Calculated properties

With r2SCAN+rVV10, we obtain for the (0001) PbS2 surface in P-3m1, no. 164 an ionization energy of 6.85 eV.
Calculations on CaLaAlGeN4 in I-4, no. 82 with PBEsol ΔSCF, scaled to measurement yield an estimated energy of Ce³⁺'s lowest 4f-5d absorption of 2.62 eV.
With LDA, we obtain for Sc2CuSi in Amm2, no. 38 (compare: mixture) a volume in LDA of 17.14 Å³ per atom and a formation energy in LDA of -0.583 eV per atom.
Calculations on In8SbP7 in F-43m, no. 216 with HSE06 yield a calculated band gap of 0.88 eV.
With r2SCAN+U+rVV10, we obtain for Y2V2Si3O12 in I-42d, no. 122 (remark: the magnetic order is undecided) a net moment of 0.00 μB/atom.
With r2SCAN, we obtain for Sr2ZrTaO6 in P21/c, no. 14 a bulk modulus of 169 GPa.
Calculations on B2 LaTl with r2SCAN+rVV10 yield a bulk modulus of 55 GPa.
Calculations on KH2S3 in P1 with r2SCAN+rVV10 yield a bulk modulus of 9 GPa.
Calculations on the (010) surface of MnFe3N4 in Pmc21 with r2SCAN yield a work function of 4.15 eV.
Calculations on ZnGa2Se4 in C2, no. 5 with r2SCAN+rVV10 yield a net moment of 0.00 μB/atom.
Calculations on CmC6 in Cmcm, no. 63 with r2SCAN yield a density of 6.53 g/cm³, an energy above competing phases of 78 meV/atom, a cohesive energy of 7.09 eV/atom and a states at Fermi level of 0.18 per eV per atom.
Calculations on MgZnGeSeBrCl3 in P3m1, no. 156 (start: r²SCAN) with GW (G0W0@r2SCAN) yield a calculated band gap of 3.59 eV.